ordered Ta₀.₅Nb₀.₅C in R3̄m, #166, -0.5% biaxial strain in the (0001) plane by DFT (LDA) -> density of states within about 0.2 eV of the Fermi level 0.330 states/eV per atom, mean Fermi velocity 7.694 10⁵ m/s, energy relative to the unstrained cell 1.095 meV/atom, mean in-plane stress, positive in tension -3.225 GPa
HfNb₂TiO₈ in Cmm2, #35, -1.5% uniaxial strain along [001] by LAK (remark: doubtful: the run may have ended in a false, metastable or unconverged electronic or spin state) -> density of states within about 0.4 eV of the Fermi level 0.456 states/eV per atom, spin polarisation near the Fermi level 1.00 %, largest spin moment on one atom 0.220 μB
Ge₂As₂Te₅ in P3̄m1, #164 by HSE06@PBE -> calculated band gap 0.53 eV
InN in P-6m2 by DFT-PBE -> density 7.856 g/cm³, mean distance to the nearest neighbour 2.393 Å, lattice constant a 3.265 Å, lattice constant c 2.950 Å, shortest distance from In to another atom 2.393 Å; vs experiment: InN (wurtzite, P63mc): density = 6810 kg/m³ (300 K)
CdMnSSe in R3m, #160 by SevenNet-0 (machine-learned potential) -> elastic constant C44 21.83 GPa
ordered Cs₀.₅Rb₀.₅Cl in P4/mmm, #123 by DFT-PBE -> bulk modulus 16 GPa
SrLaFe3O7 in Cmm2 by PBE+U -> lattice constant a 11.57 Å, lattice constant b 11.62 Å, lattice constant c 5.435 Å
Y2Sc3N5 in R-3m by DFT-PBEsol -> volume 12.4 Å³/atom
ordered AlP₀.₅As₀.₅ in R3m, #160 by HSE06+D3(BJ) -> calculated smallest direct gap 2.984 eV
PtPdTe₄ in C2/m, #12, +0.8% biaxial strain in the (001) plane by DFT-PBEsol -> lattice constant a 12.47 Å, lattice constant b 4.070 Å, lattice constant c 6.971 Å, density 9.265 g/cm³, mean distance to the nearest neighbour 2.694 Å, shortest distance from Pd to its first shell of neighbours 2.694 Å
rock-salt ScBi in Fm-3m by DFT-PBE -> volume 27.4 Å³/atom
rock-salt CaTe in Fm-3m by revPBE+D3(BJ) -> volume 30.5 Å³/atom; vs experiment: volume = 31.93 Å³/atom (diffraction)
cristobalite-type BAsO4 in I-4, +3% uniaxial strain along [110] by DFT-PBE -> mean transverse strain -0.560 %
W₅Mo in Cmmm, #65, -3% uniaxial strain along [100], other dimensions held by DFT-PBE -> energy relative to the unstrained cell 23.94 meV/atom, uniaxial stress, positive in tension -16.51 GPa
TiHfCN in R3m, #160 by DFT-PBE -> energy of formation -1.36 eV/atom
K₂AgNbS₄ in Fddd, #70 by DFT-PBE -> volume 29.0 Å³/atom; vs experiment: volume = 27.62 Å³/atom (diffraction)